Calculated properties

[GGA-PBE] (0 1 0) monoclinic ordered Hf0.5Ti0.5O2 surface in P21/c, film thickness 9.5 Å: mean nearest-neighbour (NN) spacing = 1.899 Å, distance between the top and bottom atomic planes of the slab = 9.150 Å, closest atom–atom distance = 1.815 Å
[r²SCAN] TaAs in I41md: E_form = -0.63 eV atom⁻¹
[GGA-PBE] matlockite-type BaFCl in P4/nmm, (100) surface, 11.1 Å film: mean nearest-neighbour (NN) spacing = 2.785 Å, distance between the top and bottom atomic planes of the slab = 9.035 Å, closest atom–atom distance = 2.519 Å
[GGA-PBE] trigonal ordered Al0.75Ga0.25Sb in P3m1: V/N = 30.0 Å^3/atom
[PW91] (0001) β-silicon nitride surface, film thickness 4.4 Å: EA = 4.69 eV [experiment: Si3N4 (amorphous): electron affinity = 2.1 eV]
[GGA-PBE] tetragonal HfZrCN in P4/mmm: E_form = -1.41 eV atom⁻¹
[MACE-MPA-0 (machine-learned potential)] In4PAs2Sb in Pm: incompressibility = 50 GPa
[GGA-PBE] cubic CaHgBi in F-43m, neutral O at an interstitial site, simulation box of 24 atoms: electronic DOS in a window of about ±0.4 eV centered on the Fermi energy = 0.451 states/eV per atom
[rev-vdW-DF2] PtPdSi2 in Pmc21, (010) surface, 12.1 Å film: electronic DOS in a window of about ±0.2 eV centered on the Fermi energy = 0.475 states/eV per atom
[MACE-MPA-0 (machine-learned potential)] RuTe2 in Pa-3, neutral Ru vacancy, 24-atom cell, Te-rich: ΔEf = 0.44 eV
[LDA] (0001) rhombohedral Mo2P2O surface in R-3m, film thickness 12.4 Å: mean nearest-neighbour (NN) spacing = 2.041 Å, distance between the top and bottom atomic planes of the slab = 10.87 Å, closest atom–atom distance = 1.742 Å
[HSE] (0 1 0) orthorhombic ordered Sc0.8In0.2N surface in Immm, film thickness 4.5 Å: calculated band-gap energy = 2.17 eV
[PW91] PtCdPb in P4/nmm (remark: doubtful: the k-mesh, or the interpolation on it, may be too coarse): DOS at EF = 0.429 states/eV per atom
[WC] (11-20) rhombohedral ordered Ge0.5Sn0.5C surface in R3m, film thickness 5.1 Å: workfunction = 4.40 eV
[rev-vdW-DF2] monoclinic ordered HfS1.25Se0.75 in Cm, freestanding sheet, 1-layer: E_form = -1.51 eV atom⁻¹
[MACE-MPA-0 (machine-learned potential)] monoclinic ReMoSbS2 in Pm: E_form = -0.37 eV atom⁻¹
[rVV10] orthorhombic MoSeTe in Pmn21 (remark: without LO-TO splitting): highest phonon wavenumber at q = 0 (without LO–TO splitting) = 295 1/cm
[GGA-PBEsol] wurtzite InP in P63mc, (10-10) surface, 14.5 Å film: IP = 5.17 eV [experiment: InP (phase not stated): ionisation energy = 5.69 eV (photothreshold)]
[r²SCAN] orthorhombic manganese arsenide in Pnma: magnetic moment per atom = 1.10 Bohr magnetons per atom [experiment: MnAs (phase not stated): saturation moment per atom = 1.7 μB (low-temperature saturation value)]
[GGA-PBEsol] CrB-type BaPb in Cmcm, (001) surface, 9.6 Å film: electronic DOS in a window of about ±0.2 eV centered on the Fermi energy = 0.942 states/eV per atom
[GGA-PBEsol] trigonal RuIr3Ni2Si3 in P3m1: electronic DOS in a window of about ±0.4 eV centered on the Fermi energy = 0.686 states/eV per atom
[r²SCAN] monoclinic ordered Sb2Se0.5S0.5Te2 in Pm: V/N = 32.6 Å^3/atom
[MACE-MPA-0 (machine-learned potential)] monoclinic LaYTa2O8 in C2: polycrystalline shear modulus in the Voigt-Reuss-Hill approximation = 61.22 GPa, isotropic Young's modulus in the Voigt–Reuss–Hill (VRH) scheme = 160.0 GPa, highest Gamma-point phonon wavenumber of the calculated cell = 773.9 1/cm, Hill-averaged Poisson ratio = 0.307, isotropic aggregate VP = 5.434 km/s, polycrystalline shear wave velocity = 2.868 km/s
[GGA-PBEsol] W3ReO12 in P4/mmm, H substituting for O (site 2 of 5), 1 in 24: electronic DOS in a window of about ±0.4 eV centered on the Fermi energy = 0.152 states/eV per atom
[GGA-PBE] monoclinic ordered Ge1.5Si1.5N4 in Cc: unit-cell parameter a = 8.085 Å, cell parameter along the b axis = 13.94 Å, length of lattice vector c = 5.818 Å, ∠(a, c) of the conventional cell = 90.11 degrees
[GGA-PBE] monoclinic Be3ZnSTeSe2 in Cm: incompressibility = 68 GPa
[GGA-PBE] tetragonal HfNiSi in I-4m2, neutral vacant Ni site, (001) biaxial strain ε = -0.75% (indexed on the ordered crystal's axes), 24 atoms per cell: mean outward displacement of first-shell atoms from the defect site = -0.069 Å, maximum atomic displacement in the host lattice = 0.232 Å
[GGA-PBEsol] Sc3In2N5 in Immm, (010) surface, 4.5 Å film: EA = 2.58 eV
[r²SCAN] W4Ta3Mo in Pm: V/N = 17.0 Å^3/atom
[PBE+D3(BJ)] Sb2S3 in C2/m, sheet, 2 layers: cleaving energy = 0.32 J m⁻²
[LDA] delta-GaSe in P63mc: calculated direct band gap = 0.581 eV [experiment: GaSe (P63mc): band gap = 2.3 eV (film, 3 layers, 77 K, scanning tunnelling spectroscopy)]
[SCAN] orthorhombic ordered PbZr0.5Hf0.5O3 in Pmm2: calculated band-gap energy = 2.50 eV